1. monoclinic Ni₃PtGeSi₃ (space group Pm): PET-OMat-S (machine-learned potential) isotropic shear modulus μ (Hill approximation) 59.35 GPa, polycrystalline Young's modulus (Hill) 158.1 GPa
2. trigonal SnSrAu₂O₄ (space group P3̄m1): MACE-MPA-0 (machine-learned potential) stiffness matrix element C44 12.83 GPa, Poisson's ratio (Hill) 0.359, longitudinal sound velocity vl (polycrystalline) 3.236 km s⁻¹, aggregate shear-wave velocity VS 1.518 km s⁻¹, Debye temperature ΘD from the average sound velocity 195.0 K
3. trigonal NbSi₅C₆ (space group P3m1): GFN1-xTB (tight binding) mean density of states in a window of roughly ±0.4 eV centred on EF 0.296 states/eV per atom
4. SbSI (space group Pnma), +4.5% shear strain between [010] and [100]: r2SCAN+rVV10 direction-averaged hole mass mh (harmonic mean) 0.488 m_0
5. tetragonal ScTaO₄ (scandium tantalate) (space group P4̄m2): HSE03 theoretical direct band gap 4.132 eV
6. rhombohedral NaHTa₂O₆ (space group R3): PBE formation energy -2.22 eV per atom
7. zinc-blende gallium arsenide (space group F4̄3m): HSE06 theoretical direct band gap 0.745 eV; vs experiment: band gap = 1.42 eV (300 K)
8. CdAs2O6 (space group P-31m): PBEsol theoretical direct band gap 2.479 eV
9. rhombohedral SrZrO₃ (strontium zirconate) (space group R3m): PBEsol (remark: doubtful: it includes the strain energy of another functional's geometry) total energy with respect to the Pm3̄m structure -4.10 meV per atom
10. trigonal ZnMgO₂ (space group P3m1), at a pressure of 2.5 GPa: r2SCAN theoretical band gap 2.38 eV; vs experiment: ZnMgO2 (alloy, P63mc): band gap = 4.5 eV (film)
11. rhombohedral IrMgP₂ (space group R3m): PET-OMat-S (machine-learned potential) formation energy -0.20 eV per atom
12. orthorhombic TiSi (titanium monosilicide) (space group Cmmm), biaxial ε∥ = +1%, (001) plane: PBE lowest Γ-point phonon frequency excluding acoustic modes (imaginary reported as negative) 128.0 cm⁻¹